First-principles data

crystal; space group; case; expt.; theory; remark; result
CuGaO2; Pna21; Cd substituting for Cu, 1 in 8; -; r2SCAN; -; "cell parameter a 5.479 Å; unit-cell parameter b 6.635 Å; cell length c 5.300 Å; mean dopant–neighbour distance over the 2 closest atoms 2.210 Å; per-atom volume change ΔV/V0 2.205 %"
TiNb5C3; R3; neutral Nb vacancy (site 3 of 3), 36-atom cell; -; r2SCAN+D3(BJ)+SOC; -; N(E) within ~0.4 eV of EF 0.589 states/eV per atom
IrLaSr; P3m1, no. 156; Y incorporated on the La sublattice, 1 out of 9; -; PBEsol; -; substitutional energy 0.23 eV
AuPt2CaO6; C2/m, no. 12; F incorporated on the O sublattice (3-fold site), 1 out of 18; -; HSE06; doubtful: it includes the strain energy of another functional's geometry; substitutional energy 0.24 eV
MoCu2Br6; R-3, no. 148; -; -; r2SCAN+D3(BJ); -; net magnetic moment μ 0.22 μ_B/atom
PdTeO3; P21/m, no. 11; atomically thin sheet, 2L; -; HSE06; -; electron effective mass m* 1.22 mₑ
ordered SrPd2P0.5Sb1.5; P-4m2, no. 115; As incorporated on the P sublattice, 1 out of 4; -; r2SCAN; -; N(E) within ~0.4 eV of EF 0.459 states/eV per atom
Zn3RhCa2; R-3m, no. 166; -; -; LAK; -; N(E) within ~0.4 eV of EF 0.547 states/eV per atom
Rh2SrB2; Fddd, no. 70; Ta incorporated on the Sr sublattice, 1 out of 8; -; r2SCAN; -; N(E) within ~0.4 eV of EF 0.336 states/eV per atom
ZnCu2GeS2Se2; Fmm2, no. 42; -; ZnCu2GeS2Se2 (alloy, I-4): band gap = 1.69 eV (film, external quantum efficiency edge); HSE06; -; "computed widest band gap in the vicinity of the Fermi level 1.200 eV; computed gap between the highest occupied and lowest unoccupied levels 1.200 eV"
GaInZn; -; thin film exposing the (001) face, with a thickness of about 12 Å, orientation given in the ordered crystal's own axes; -; HSE06; -; computed Eg 0.00 eV
BSiPN4; R3; neutral B vacancy, 56-atom cell; -; DD-r2SCANH; -; "computed widest band gap in the vicinity of the Fermi level 3.539 eV; computed gap between the highest occupied and lowest unoccupied levels 2.586 eV; net spin magnetization integrated over the cell 3 μB; maximum spin magnetic moment on a single atom 0.570 μB"
Ti4AgAl5; P4/mmm; (110) surface, 8.0 Å film; -; r2SCAN; -; surface energy σ 1.69 J m⁻²
damiaoite (In2Pt); -; Ta incorporated on the In sublattice, 1 out of 16; -; SG4; -; substitutional energy 0.93 eV
ordered Sc2Ga0.5Al0.5N; P-6m2, no. 187; (11-20)-oriented surface, 6.4 Å thick; -; HISS; doubtful: it includes the strain energy of another functional's geometry; surface energy σ 1.55 J m⁻²
ordered Sc0.875Al0.125N; P2/m, no. 10; neutral Sc vacancy (site 3 of 5), 32 atoms/cell; -; r2SCAN; -; "mean outward NN displacement Δr around the defect 0.079 Å; largest displacement of a host atom 0.098 Å"